LiBiHf₂O₆ (I-42m), at 16 GPa by PBEsol → relative change in volume ΔV/V0 -8.521 %
Ba₃Au₂ (R-3), +2% biaxial strain in the (0001) plane, other dimensions held by r²SCAN+SOC → theoretical energy band gap 0.0 eV
high-temperature clinoenstatite (magnesium metasilicate) (C2/c), +1% biaxial strain in the (010) plane by PET-OMat-S (machine-learned potential) → energy relative to the unstrained structure 1.422 meV atom⁻¹, average in-plane stress (σxx + σyy)/2 (tensile > 0) 2.200 GPa
Ti₅RhAl₁₀ (P4mm) by r²SCAN → average volume per atom 15 Å³ per atom
PdSe₂O₅ (C2/c), -2% biaxial strain in the (010) plane by rev-vdW-DF2 → longest Se–X distance (X = first-shell neighbor) 1.819 Å, strain perpendicular to the (010) plane 1.342 %
Pb₂HfZrO₆ (R3m), at 1.5 GPa by HSE06@PBE → theoretical energy band gap 4.1 eV
gamma-TiCu (P4/nmm), +1% biaxial strain in the (100) plane by WC (remark: doubtful: it includes the strain energy of another functional's geometry) → energy relative to the unstrained structure 1.632 meV atom⁻¹
TaSbSe₅ (I4mm) by MACE-MPA-0 (machine-learned potential) (remark: without LO-TO splitting) → highest optical phonon frequency at Γ 253 cm-1
YGa2 (P6/mmm), +3% uniaxial strain along [0001] by MACE-MPA-0 (machine-learned potential) → energy relative to the unstrained structure 3.981 meV atom⁻¹, axial stress under uniaxial loading (tensile positive) 2.141 GPa
Ge₂SiC (P-4m2), +2% biaxial strain in the (100) plane by optB86b-vdW → average volume per atom 17 Å³ per atom
Cs₂NaAuCl₆ (I4/mmm), at 6 GPa by HSE06@PBE → theoretical Eg^dir 1.629 eV
TiMnSi₂ (P2₁), -1% uniaxial strain along [001] by PBEsol → longest Mn–X distance (X = first-shell neighbor) 2.261 Å, mean transverse strain ε_trans 0.308 %
MgCd₂ZnS₄ (P3m1), +2% uniaxial strain along [1-100] by r²SCAN → mean transverse strain ε_trans -0.673 %
alpha-quartz silicon dioxide by CHGNet 0.3.0 (machine-learned potential) → E − E(Cc) 14.49 meV atom⁻¹
SrCaHfZrO6 (F-43m), at 6 GPa by HSE06@PBE → theoretical Eg^dir 5.447 eV
MgZnSe₂ (P3m1), +0.8% biaxial strain in the (0001) plane by PBEsol → static dielectric constant ε0 9
trigonal BaSi2 (P-3m1), +4.5% shear strain between [11-20] and [0001] by MACE-MPA-0 (machine-learned potential) (remark: without LO-TO splitting) → highest optical phonon frequency at Γ 354 cm-1; vs experimental value: BaSi2 (orthorhombic, Pnma): highest zone-centre phonon 486 cm⁻¹ (film, Raman microscopy)
CaCd2Sb2 (P-3m1) by PBE → C44 15.34 GPa, Hill-averaged Poisson ratio 0.290, polycrystalline longitudinal elastic wave velocity vl 3.369 km/s, transverse elastic wave velocity in the polycrystal 1.831 km/s, ΘD (elastic) 196.7 K
HfPtSe3Te, sheet, +1.6% biaxial strain in its plane by r²SCAN → theoretical energy band gap 0.2 eV
Cd₂Zn₃SeTe₄ (R3m), -2.4% uniaxial strain along [1-100] by LDA → electron effective mass m* 0.06 m0
ScInAlN₃ (Imm2), +2.4% uniaxial strain along [001] by AM05 → hole effective mass mh* harmonically averaged over directions 0.491 m0
Sr2Zr2O3S3 (Pmmm) by WC (remark: doubtful: it includes the strain energy of another functional's geometry) → ΔHf -2.4 eV atom⁻¹
Li₃SbO₄ (lithium orthoantimonate) (I4/mmm), +0.8% biaxial strain in the (001) plane by HSEsol → theoretical energy band gap 3.5 eV
Pb2TiSnO6 (P4mm) by rVV10 → cell length a 3.906 Å, lattice constant c 9.489 Å, density ρ 7.764 g cm⁻³, nearest-neighbor distance averaged over all atoms 2.070 Å, minimum distance from Sn to its nearest neighbors 1.973 Å, longest Sn–X distance (X = first-shell neighbor) 2.077 Å